{"compound": "Ru2IrCuAl4", "space_group": "Pmmm", "system": "neutral aluminum-site vacancy (next to 4 Cu and 4 Ru), supercell of 32 atoms", "method": "GGA-PBE", "density of states within about 0.4 eV of the Fermi level [states/eV per atom]": 0.276}
{"compound": "Ca2TiNbO6", "space_group": "P4/mmm", "method": "GGA-PBE", "density of states within about 0.4 eV of the Fermi level [states/eV per atom]": 0.204}
{"compound": "Ag11CuSn4", "space_group": "Pmm2", "method": "PBE+D3", "density of states within about 0.4 eV of the Fermi level [states/eV per atom]": 0.256}
{"compound": "B2 CoFe", "space_group": "Pm-3m", "method": "WC", "remark": "doubtful", "density of states within about 0.4 eV of the Fermi level [states/eV per atom]": 0.835, "spin polarisation near the Fermi level [%]": -57.83}
{"compound": "Ge7Si", "space_group": "R3", "system": "Sb substituting for Ge (site 2 of 3), 7.14% Sb", "method": "GGA-PBEsol", "density of states within about 0.4 eV of the Fermi level [states/eV per atom]": 0.304}
{"compound": "VTaC2", "space_group": "P4/mmm", "system": "neutral nitrogen in an interstitial position, supercell of 32 atoms", "method": "GGA-PBE", "density of states within about 0.4 eV of the Fermi level [states/eV per atom]": 0.437}
{"compound": "InAlBAs3", "space_group": "P3m1", "system": "neutral oxygen in an interstitial position, supercell of 24 atoms", "method": "GGA-PBE", "density of states within about 0.4 eV of the Fermi level [states/eV per atom]": 0.070}
{"compound": "diiron arsenide", "space_group": "P4/nmm", "system": "zinc atom occupying an iron lattice site (12-fold site), 1 in every 16 substituted", "method": "r²SCAN", "density of states within about 0.4 eV of the Fermi level [states/eV per atom]": 0.767, "spin polarisation near the Fermi level [%]": -41.27, "net spin moment of the cell [μB]": 36.82, "largest spin moment on one atom [μB]": 2.757}
{"compound": "TaW3S8", "space_group": "Pmm2", "system": "neutral sulfur-site vacancy (site 4 of 4), supercell of 24 atoms", "method": "GFN1-xTB (tight binding)", "density of states within about 0.4 eV of the Fermi level [states/eV per atom]": 0.257}
{"compound": "orthorhombic TiNiSi", "space_group": "Pnma", "method": "GGA-PBE", "density of states within about 0.4 eV of the Fermi level [states/eV per atom]": 0.556}
{"compound": "HfZr5N6", "space_group": "P2/m", "system": "oxygen atom occupying a nitrogen lattice site (site 2 of 4), 1 in every 12 substituted", "method": "r²SCAN", "density of states within about 0.4 eV of the Fermi level [states/eV per atom]": 0.319}
{"compound": "RhPtCu6", "space_group": "P-6m2", "system": "neutral copper-site vacancy (site 2 of 2), supercell of 24 atoms", "method": "GGA-PBE", "density of states within about 0.4 eV of the Fermi level [states/eV per atom]": 0.619}
{"compound": "gold", "system": "neutral hydrogen in an interstitial position, supercell of 27 atoms", "method": "GGA-PBE", "remark": "doubtful: the k-mesh, or the interpolation on it, may be too coarse", "density of states within about 0.4 eV of the Fermi level [states/eV per atom]": 0.274}
{"compound": "TiPtSe2Te2", "space_group": "Pm", "system": "P substituting for Se (next to 1 Pt and 2 Ti), 1 in 8", "method": "r2SCAN+rVV10", "density of states within about 0.4 eV of the Fermi level [states/eV per atom]": 0.229}
{"compound": "Si5C", "space_group": "I-4m2", "method": "r2SCAN+D4", "density of states within about 0.4 eV of the Fermi level [states/eV per atom]": 0.057}
{"compound": "W2MoN3", "space_group": "Cm", "system": "V substituting for Mo, 1 in 6", "method": "rVV10", "density of states within about 0.4 eV of the Fermi level [states/eV per atom]": 0.532}
{"compound": "cubic palladium diselenide", "system": "silver atom occupying a palladium lattice site, 1 in every 8 substituted", "method": "r²SCAN", "density of states within about 0.4 eV of the Fermi level [states/eV per atom]": 0.532}
{"compound": "Si3C", "space_group": "P-4m2", "system": "phosphorus atom occupying a silicon lattice site (next to 2 C), dopant: P, 16.7%", "method": "r2SCAN+rVV10", "density of states within about 0.4 eV of the Fermi level [states/eV per atom]": 0.163}
{"compound": "Ni2CuSn", "space_group": "Amm2", "system": "lead atom occupying a tin lattice site (site 1 of 2), 1 in every 8 substituted", "method": "r²SCAN", "density of states within about 0.4 eV of the Fermi level [states/eV per atom]": 0.591}
{"compound": "L10 AgAu", "space_group": "P4/mmm", "method": "DFT-LDA", "density of states within about 0.4 eV of the Fermi level [states/eV per atom]": 0.279}
{"compound": "Hf2NbWO8", "space_group": "P1", "method": "DFT-LDA", "remark": "doubtful: the average over energy may be far from the value at the Fermi level itself, and can even change the other way", "density of states within about 0.4 eV of the Fermi level [states/eV per atom]": 0.373}
{"compound": "Hf3ZnN", "space_group": "Cmcm", "method": "AM05", "density of states within about 0.4 eV of the Fermi level [states/eV per atom]": 0.598}
{"compound": "nickel", "experiment": "ordered moment 0.6 μB (fcc, for Ni, 0 K, neutron diffraction), plasma energy 4.88 eV (Drude fit by eye to infrared optical constants); Ni (Fm-3m): product of resistivity and mean free path 18.3 10⁻¹⁶ Ω m² (film, 295 K, by Fuchs' model, Fuchs-Sondheimer fit of resistivity against thickness)", "method": "GGA-PBEsol", "density of states within about 0.4 eV of the Fermi level [states/eV per atom]": 1.522, "spin polarisation near the Fermi level [%]": -66.33, "largest spin moment on one atom [μB]": 0.636, "Drude plasma energy (mean over directions) [eV]": 7.206, "resistivity times mean free path, ρλ (mean over directions) [10⁻¹⁶ Ω m²]": 3.906}
{"compound": "Nb2CN", "space_group": "P3m1", "method": "GGA-PBE", "density of states within about 0.4 eV of the Fermi level [states/eV per atom]": 0.405}